Task: estimate the DFT-LDA result for CuH4CoO4 [P-1, No. 2] (uniaxially strained by +1.6% along [100]).
Answer: maximum local spin moment 2.599 Bohr magnetons

Task: estimate the PBE+U result for CrMn2AsO7 [Cm, No. 8].
Answer: maximum local spin moment 4.390 Bohr magnetons

Q: What does GGA-PBE give for MnNiAs [Pnma, No. 62]?
A: The maximum local spin moment is 3.300 Bohr magnetons.

Task: estimate the r²SCAN result for Cr2Ti4O11 [C2/m].
Answer: maximum local spin moment 3.030 Bohr magnetons

Task: estimate the rev-vdW-DF2 result for CdCl2-type nickel chloride [R-3m, No. 166] (pressurized to 3 GPa).
Answer: maximum local spin moment 1.410 Bohr magnetons
Measurements on NiCl2 (R-3m) at ambient pressure find an ordered moment of 2.11 μB (for Ni).

Q: What does PW91+U give for InFe3O6 [R3, No. 146] (+3% (0001) biaxial strain)?
A: The maximum local spin moment is 4.306 Bohr magnetons.

Q: What does GGA-PBE give for KMnBi [P4/nmm, No. 129]?
A: The maximum local spin moment is 3.843 Bohr magnetons.
In experiments on it, the ordered moment is 4.5 μB (powder, for Mn, 8.5 K, neutron diffraction).

Task: estimate the PBE+U result for MgCoCrO4 [Pnma, No. 62].
Answer: maximum local spin moment 2.930 Bohr magnetons